Calculations on HfCuSi2 (hafnium copper silicide) [No. 129] with r2SCAN yield a calculated band gap of 0.00 eV.

With r2SCAN+rVV10, we obtain for CaSb2F8 [No. 12] a bulk modulus of 33 GPa.

With HSE06, we obtain for Ca2(CO3)F2 [Pbcn] a calculated band gap of 7.39 eV.

Calculations on ordered Hg0.125Cd0.875Te [No. 216] with derived from DFT (r2SCAN) yield a band gap of the r2SCAN run from which G0W0 starts of 0.90 eV.

Calculations on LiCd2InTe4 [I-42m] with r2SCAN+rVV10 yield a volume of 33.6 Å³/atom.

With r2SCAN+rVV10, we obtain for CdAlBiTe (cadmium aluminum bismuth telluride) [No. 160] a density of 5.98 g/cm³, an energy above competing phases of 12 meV/atom and a cohesive energy of 2.78 eV/atom.

Calculations on NbNi12Sb3 (niobium nickel antimonide) [No. 123] with r2SCAN yield a shear modulus of 78 GPa and a Young's modulus of 205 GPa.

With r2SCAN, we obtain for ScGa3S6 (scandium gallium sulfide) [No. 146] a bulk modulus of 89 GPa.

Calculations on the (010) surface of CaAl2O4 [P21/m] with r2SCAN yield an ionization energy of 5.61 eV.

With r2SCAN, we obtain for B2 MgSc a volume of 23.3 Å³/atom.

With PBEsol, we obtain for intermetallic Ag2Au3 [No. 83] a shear modulus of 34 GPa and a Young's modulus of 96 GPa.

Calculations on Rb2S3 (rubidium sulfide) [No. 36] with r2SCAN+rVV10 yield a volume of 29.5 Å³/atom. In the lab, it shows a volume of 30.28 Å³/atom (diffraction).

With r2SCAN, we obtain for FeB-type ZrSi a net moment of 0.00 μB/atom.

Calculations on a (001) slab of TiVP (titanium vanadium phosphide) [No. 62] with r2SCAN+rVV10 yield a work function of 4.21 eV.

Calculations on B2 TiCo [Pm-3m] (no spin) with r2SCAN yield a shear modulus of 27.4 GPa and a Young's modulus of 78.6 GPa. Measurements on TiCo (Pm-3m) find a shear modulus of 54 GPa and a Young's modulus of 143 GPa.

With r2SCAN, we obtain for epsilon-CoSi a net moment of 0.00 μB/atom.

With r2SCAN+rVV10, we obtain for LiZn2InSe4 (lithium zinc indium selenide) [No. 121] a density of 4.93 g/cm³, an energy above competing phases of 7 meV/atom and a cohesive energy of 3.23 eV/atom.

With optB86b-vdW, we obtain for intermetallic Au2Be [No. 139] a volume of 14.3 Å³/atom.

Calculations on intermetallic TiFe6Al6 [No. 71] with r2SCAN yield a shear modulus of 96 GPa and a Young's modulus of 233 GPa.

Calculations on Sc3VO6 [R-3] with r2SCAN+U+rVV10 (remark: the magnetic order is undecided) yield a net moment of 0.20 μB/atom.

With r2SCAN+U+rVV10, we obtain for antipovite (Cu5O10P2) a largest atomic moment of 0.70 μB, a magnetisation of 0.00 T and a lead of parallel spins over the best other order of -15 meV per magnetic atom.

With diffusion Monte Carlo on cohesion (with LDA's fixed nodes), we obtain for YAlO3 [Pnma] a cohesive energy by diffusion Monte Carlo of 6.89 eV per atom.

With the RPA on the volume (on PBEsol's orbitals), we obtain for Na6Zn(SO4)4·2H2O [No. 2] a volume by the RPA of 11.29 Å³ per atom.

Calculations on Ba2PCl [R-3m] with HSE06 yield a calculated least direct gap of 1.95 eV, a density of 3.97 g/cm³ and an energy above competing phases of -58 meV/atom. In experiments on it, the density is 4.01 g/cm³ (anti-α-NaFeO2 type).